DFT results

Compound; Space group; System; Theory; Result; experimental value
MgHgZn2Te4; Amm2; +1% biaxial strain in the (010) plane; r2SCAN meta-GGA; mean atomic volume 31.9 A^3/atom; -
TaNb4; C2/m; -; MACE-MPA-0 (machine-learned potential); "Voigt–Reuss–Hill shear modulus 25.42 GPa; modulus of elasticity (Hill average) 72.66 GPa; ν (Hill average) 0.429; longitudinal wave velocity of the polycrystalline aggregate 4.526 km/s; transverse sound velocity vt of the polycrystalline aggregate 1.592 km/s; Debye temperature ΘD from the average sound velocity 204.4 K"; Nb0.8Ta0.2 (alloy, Im-3m): Debye temperature = 257 K (calorimetric, low-temperature specific heat)
CaInF6; No. 225; -; PET-MAD-S 1.6 (machine-learned potential); formation energy per atom -2.86 eV/atom; -
TeSe3O; No. 1; -1.5% biaxial strain in the (001) plane; TASK; directionally averaged hole effective mass (harmonic mean) 0.832 m_e; -
TeAsCl; No. 12; -; HSE06+D3; mean atomic volume 27.0 A^3/atom; -
MnFeHfGa2; No. 119; -; DFT (PBEsol); "density of states N(E) averaged over approximately EF ± 0.2 eV 0.573 states/eV per atom; spin polarization near EF 11.19 %; largest atomic spin magnetic moment 2.469 μB; local orbital moment on the most magnetic species 0.009 μB"; -
C26H16Se2; No. 13; -; HSE06+D3(BJ); electron band mass 2.03 m_e; -
YGaN2; P3m1; on the lattice of InGaN2; PET-OMAD-S (machine-learned potential); "Voigt–Reuss–Hill shear modulus 18.74 GPa; modulus of elasticity (Hill average) 54.33 GPa; single-crystal elastic constant C11 225.9 GPa; single-crystal elastic constant C12 158.8 GPa; single-crystal elastic constant C13 140.2 GPa; single-crystal elastic constant C33 287.0 GPa"; -